Computed values

Crystal, Space group, Case, Method, Cell volume per atom [Å³/atom], experimental value
BaSrTi2O6, Fm-3m, -4.5% biaxial strain in the (001) plane, PBE, 12.0, -
InNaO, P4/mmm, -2.4% biaxial strain in the (001) plane, PBE+rVV10L, 16.4, -
siderite (FeCO₃), -, under biaxial strain of +0.8% in the (0001) plane, SevenNet-l3i5 (machine-learned potential), 10.3, unstrained FeCO3 (R-3c): volume 9.75 Å³/atom (diffraction)
GaAl3N4, P3m1, -1.5% biaxial strain in the (0001) plane, PET-MAD-S 1.6 (machine-learned potential), 10.4, -